LDA run on Mo2PtCo (space group P3m1) finished: electronic density of states near the Fermi level (within about 0.2 eV) = 1.056 states/eV per atom, average electron speed at the Fermi level = 3.221 10⁵ m/s, spin polarization around the Fermi energy = -6.04 %, maximum local spin moment = 0.843 μB
WC run on NbN (space group Fm-3m) finished: electronic density of states near the Fermi level (within about 0.2 eV) = 0.436 states/eV per atom, average electron speed at the Fermi level = 8.940 10⁵ m/s, Voigt–Reuss–Hill shear modulus = 131.9 GPa, isotropic Young's modulus in the Voigt–Reuss–Hill (VRH) scheme = 348.8 GPa, elastic constant C11 = 685.4 GPa, elastic constant C12 = 146.9 GPa; vs experiment: shear modulus = 165 GPa (Voigt average of elastic constants measured by neutron scattering), Young's modulus = 400 GPa (sound velocity), C11 = 608 GPa (295 K, neutron scattering), C12 = 134 GPa (295 K, neutron scattering)
GGA-PBE run on Mn2Co2N (space group Cmmm), +1% uniaxial strain along [100] finished: electronic density of states near the Fermi level (within about 0.2 eV) = 0.730 states/eV per atom, maximum local spin moment = 2.514 μB, strain-induced change in total energy = 0.572 meV per atom, σ (uniaxial, tension positive) = 1.605 GPa
LDA run on platinum monosilicide (space group P63mc) (remark: doubtful) finished: electronic density of states near the Fermi level (within about 0.2 eV) = 0.320 states/eV per atom, average electron speed at the Fermi level = 9.444 10⁵ m/s
GGA-PBE run on SrZrGaSb (space group Amm2), -1% uniaxial deformation along [100] finished: electronic density of states near the Fermi level (within about 0.2 eV) = 0.651 states/eV per atom, average electron speed at the Fermi level = 3.417 10⁵ m/s, σ (uniaxial, tension positive) = -0.517 GPa
WC run on AgCuAl4 (space group P4/mmm), pressure: 2.5 GPa finished: electronic density of states near the Fermi level (within about 0.2 eV) = 0.279 states/eV per atom
revPBE run on AuAgGa2 (space group Fm-3m), pressure: 6 GPa finished: electronic density of states near the Fermi level (within about 0.2 eV) = 0.376 states/eV per atom, average electron speed at the Fermi level = 11.16 10⁵ m/s
GGA-PBEsol run on Li3AuI4 (space group I4/mmm) finished: electronic density of states near the Fermi level (within about 0.2 eV) = 0.092 states/eV per atom
optB88-vdW run on MnFeCo3Pd3 (space group Pmmm), +3% shear strain between [100] and [001] finished: electronic density of states near the Fermi level (within about 0.2 eV) = 1.183 states/eV per atom, spin polarization around the Fermi energy = -13.76 %, maximum local spin moment = 2.909 μB
GGA-PBE run on B2 GaNi (space group Pm-3m) finished: electronic density of states near the Fermi level (within about 0.2 eV) = 0.447 states/eV per atom, average electron speed at the Fermi level = 7.116 10⁵ m/s, intraband plasma frequency ωp (isotropic average) = 7.026 eV, direction-averaged ρλ = 7.351 10⁻¹⁶ Ω m²
GGA-PBE run on Ca2MgPdHg (space group Imm2) finished: electronic density of states near the Fermi level (within about 0.2 eV) = 0.574 states/eV per atom
PBE+D3(BJ) run on In2SSeTe (space group R3m) finished: electronic density of states near the Fermi level (within about 0.2 eV) = 0.209 states/eV per atom
LDA run on SbNbTe4 (space group Cmmm) finished: electronic density of states near the Fermi level (within about 0.2 eV) = 0.471 states/eV per atom
PW91 run on Ta3Ti2C5 (space group C2/m) finished: electronic density of states near the Fermi level (within about 0.2 eV) = 0.311 states/eV per atom
GGA-PBE run on Ta2Ag (space group Cmmm) finished: electronic density of states near the Fermi level (within about 0.2 eV) = 0.925 states/eV per atom
GGA-PBE run on Pd3Ru2PtSi3 (space group Amm2), under biaxial strain of +2% in the (001) plane finished: electronic density of states near the Fermi level (within about 0.2 eV) = 0.575 states/eV per atom, strain-induced change in total energy = 6.177 meV per atom, mean in-plane normal stress in the tension-positive convention = 3.366 GPa